formula	space group	case	theory	remark	result	experimental value
Al6Cu	C2/m	-	r²SCAN	-	density of states within about 0.2 eV of the Fermi level 0.353 states/eV per atom	-
AsLaRu2Si	I4mm	-	r²SCAN	-	volume 18.2 Å³/atom	-
AuLi3Pt2	P4/mmm	external pressure of 3 GPa	r²SCAN	-	calculated band gap 0.00 eV	-
TaNi5	Cmmm	-2.25% biaxial strain in the (001) plane	GGA-PBEsol	without LO-TO splitting	highest zone-center phonon frequency 293 cm-1	-
CoTa2W2	I4/mmm	-	r2SCAN+rVV10	not the ground state	net magnetic moment 0.35 μB/atom	-
Ga2BAlN3Sb	Pm	-	LAK	doubtful: it includes the strain energy of another functional's geometry	formation energy -0.34 eV/atom	-
Bi2ClInSe3Te	Cm	-	r²SCAN	-	mean electron effective mass 0.29 m_e	-
GaMoTi2	P4/mmm	constrained to the Ti2MoAl lattice	r²SCAN	-	density of states within about 0.2 eV of the Fermi level 0.628 states/eV per atom; mean Fermi velocity 3.785 10⁵ m/s	-
hcp Ir	-	+2.4% isotropic strain within the (11-20) plane	OFR2	-	volume 14.7 Å³/atom	unstrained Ir (Fm-3m): volume = 14.15 Å³/atom (diffraction)
γ′-Ni3Al	Pm-3m	+3.6% biaxial strain in the (110) plane, other dimensions held	SOGGA	-	lowest optical phonon at the zone centre (negative if imaginary) 188.5 cm⁻¹	-
TaNiPtZn	F222	-	HSEsol	-	calculated band gap 0.00 eV	-
Ba2LaNbO6	C2/m	uniaxial [100] strain of +2%	mBJ	-	calculated smallest direct gap 4.127 eV	-
Cu3S4V	P-43m	-	GGA-PBEsol	-	bulk modulus 96 GPa	-
Ba2SrMn2O8	R-3m	-	r2SCAN+rVV10	-	volume 14.8 Å³/atom	-
HgIn4SSb4	R3m	-	AM05	-	formation energy -0.16 eV/atom	-
K6Cd3O	C2/m	-	GGA-PBEsol	without LO-TO splitting	highest zone-center phonon frequency 271 cm-1	-
BaN4Sn2Sr	I-4	uniaxial [110] strain of +0.5%	GGA-PBEsol	-	energy relative to the unstrained cell 0.040 meV/atom; uniaxial stress, positive in tension 0.149 GPa	-
HfTiGe2C4	P3m1	-	GGA-PBEsol	doubtful	static dielectric constant 18.8	-
Li2MgCl4	Cmmm	-	TM	-	mean electron effective mass 0.40 m_e	-
BaNaP	P4/nmm	-	HSE	-	calculated smallest direct gap 1.238 eV	-
S8Sn3Ti	R-3m	-	optB86b-vdW	-	calculated band gap 0.55 eV	-
CuAu-type IrNb	-	(110) in-plane biaxial strain of +1.6%, no out-of-plane cell relaxation	GGA-PBEsol	-	calculated band gap 0.00 eV	unstrained IrNb (phase not stated): band gap = 0 eV (a metal, no gap)
Tl4ICl3	Cm	-	rVV10	-	formation energy -1.06 eV/atom	-
B-O5Ta2	C2/c	-1.5% isotropic strain within the (001) plane	r²SCAN	without LO-TO splitting	highest zone-center phonon frequency 967 cm-1	-
P2V	C2/m	-	r²SCAN	without LO-TO splitting	highest zone-center phonon frequency 447 cm-1	-
BeS	P42/mnm	-	GGA-PBEsol	-	lowest optical phonon at the zone centre (negative if imaginary) 67.37 cm⁻¹; mean lattice thermal conductivity at 300 K 71.57 W/(m K); lattice thermal conductivity across the c axis at 300 K 56.16 W/(m K); lattice thermal conductivity along the c axis at 300 K 102.4 W/(m K); mean lattice thermal conductivity at 300 K with a single isotope of each element 75.26 W/(m K)	-
MgZnSe2	R3m	at 6 GPa	HSE	-	calculated smallest direct gap 3.130 eV	-
LaPSeSr	R3m	+0.8% isotropic strain within the (0001) plane	GGA-PBEsol	without LO-TO splitting	highest zone-center phonon frequency 236 cm-1	-
Ga2N2NbZr3	P3m1	-	RPA@r2SCAN	-	formation energy -1.09 eV/atom	-
BeSe5Zn4	I-4	-	DD-r2SCANH	-	calculated smallest direct gap 3.327 eV	-
MgScIrSi	F-43m	-	GGA-PBEsol	-	hole mass (harmonic mean over directions) 0.473 m_e; shear modulus (Hill average) 47.21 GPa; Young's modulus (Hill average) 128.0 GPa; elastic constant C11 172.0 GPa; elastic constant C12 134.7 GPa	-
AgTlGeF6	P312	-	r²SCAN	-	lattice constant a 5.885 Å; density 5.159 g/cm³; mean distance to the nearest neighbour 1.989 Å; shortest distance from Ge to its first shell of neighbours 1.808 Å; longest distance from Ge to its first shell of neighbours 1.808 Å	-